Calculated properties

LaSH (100) surface (P4/nmm, #129), 12.2 Å thick film by r2SCAN+SOC => ionization energy 4.00 eV
corundum-type In2O3 (R-3c), (0001) surface, 9.8 Å film by r2SCAN+rVV10 (remark: doubtful: it includes the strain energy of another functional's geometry) => surface energy 1.55 J/m2
Al2B2P3N (Imm2) by PBE+D3(BJ) (remark: doubtful: the cell and its end members may not have kept one structure) => energy of mixing from AlBN2 and AlBP2 in the Imm2 structure 14.54 meV/atom
SrPd2Ge2 (I4/mmm), (100) surface, 4.4 Å film by DFT-r2SCAN => work function 3.71 eV
Mo2CuAl5 (P4/mmm), neutral B interstitial, 32-atom cell, from the pure elements by LAK (remark: doubtful: it includes the strain energy of another functional's geometry) => formation energy 1.36 eV
MoWO6 (P4mm, #99), Ta atom occupying a Mo lattice site, site fraction 1/4 by DFT-PBE => lattice constant a 5.348 Å, lattice constant c 4.077 Å, mean distance from the doped site to its 5 nearest neighbours 1.940 Å, change in volume per atom 0.603 %
TiSi2 (010) surface (Immm, #71), 15.4 Å thick film by DFT-r2SCAN => surface energy 1.93 J/m2
Zr5C2N3 (R-3m), P substituting for C, 25% P by DFT-PBE => lattice constant a 3.307 Å, lattice constant c 41.15 Å, mean distance from the doped site to its 6 nearest neighbours 2.624 Å, change in volume per atom 3.869 %
V2CN (P4/mmm, #123), P atom occupying a C lattice site, site fraction 1/8 by DFT-PBE => lattice constant a 2.961 Å, lattice constant c 4.191 Å, mean distance from the doped site to its 6 nearest neighbours 2.290 Å, change in volume per atom 3.726 %
alpha-Fe by DFT (LDA) => net magnetic moment 2.15 μB/atom; vs experiment: saturation moment per atom 2.22 μB (ground state)
Ni3PtSi4 (Pmc2_1, #26), neutral Pt self-interstitial, 32 atoms per supercell by DFT-PBEsol => density of states within about 0.4 eV of the Fermi level 0.292 states/eV per atom
WThB4 (Cmmm, #65), Mn atom occupying a W lattice site, site fraction 1/4 by DFT-r2SCAN => substitution energy 0.04 eV
GeSi4C4Sn (R3m, #160) by DFT-r2SCAN => formation energy 0.25 eV/atom
CrNbHfN3 (P3m1, #156), neutral Hf monovacancy, 24-atom supercell, elemental reference states by DFT-r2SCAN (remark: doubtful: it includes the strain energy of another functional's geometry) => formation energy -0.62 eV
CaCl2 (Fm-3m), (111) surface, 7.6 Å film by DFT-PBE => calculated smallest direct gap 5.302 eV; vs experiment: bulk CaCl2 (Pnnm): band gap 10.5 eV (single crystal, XPS and quantum yield)
Zn2Cd3S3Se2 (Cm, #8), neutral Se monovacancy (next to 3 Cd and 1 Zn), 30 atoms per supercell by HSE06@PBE => calculated widest gap near the Fermi level 1.893 eV, calculated gap between filled and empty levels 1.893 eV
Al2PAs (P3m1) by DFT-PBE => formation energy -0.55 eV/atom
Sn3Ge3N8 (R-3m), neutral N interstitial, 28-atom cell, from the pure elements by DFT-PBEsol => formation energy 3.33 eV
ZnMgO2 (P3m1, #156), Ga atom occupying a Zn lattice site, site fraction 1/9 by DFT-r2SCAN => lattice constant a 3.269 Å, lattice constant c 5.152 Å, mean distance from the doped site to its 4 nearest neighbours 1.891 Å, change in volume per atom 0.837 %
NaIn (Fd-3m), (001) surface, 5.6 Å film by DFT (LDA) (remark: doubtful: it includes the strain energy of another functional's geometry) => surface energy 0.58 J/m2
delafossite GaCuO2, neutral Ga monovacancy, 28 atoms per supercell by DFT-PBEsol => calculated widest gap near the Fermi level 1.418 eV, calculated gap between filled and empty levels 0.000 eV; vs experiment: undoped GaCuO2 (R-3m): band gap 2.55 eV (powder, optical absorption)
InAlPSb (R3m), Sn substituting for Sb, 1 in 7 by DFT-PBE (remark: doubtful: it includes the strain energy of another functional's geometry) => substitution energy 0.61 eV
B20 CoSi (P213) by SevenNet-0+D3(BJ) (machine-learned potential) => formation energy -0.76 eV/atom; vs experiment: formation enthalpy -100.3 kJ/mol
Cd2SeTe (P3m1), Bi substituting for Te, 1 in 9 by HSEsol => largest spin moment on one atom 0.659 μB